DFT results

crystal	symmetry	case	theory	atomic volume [Å^3/atom]	experiment
GeSb2Te4	R3m	-	rev-vdW-DF2	31.2	-
SnSiO₄	No. 5	-	DFT (LDA)	15.7	-
GeSc₂Te₄	No. 166	-	DFT (LDA)	28.4	-
wurtzite CdS	P63mc	+2% uniaxial strain along [11-20]	PBE+D3(BJ)	25.3	unstrained CdS (P63mc): volume = 25.12 Å³/atom (diffraction)
NaCl-type tin arsenide	-	at a pressure of 2 GPa	MACE-MPA-0 (machine-learned potential)	23.3	-
Cd₂Hg₂STe₃	No. 6	(100)-plane biaxial strain: -2.4%	DFT-PBEsol	31.5	-
Sc₂ZrSiO₇	No. 36	-	rigid-ion Morse (force field)	12.1	-
Al₂AsSb	No. 115	(001)-plane biaxial strain: -2%	DFT-r2SCAN	25.5	-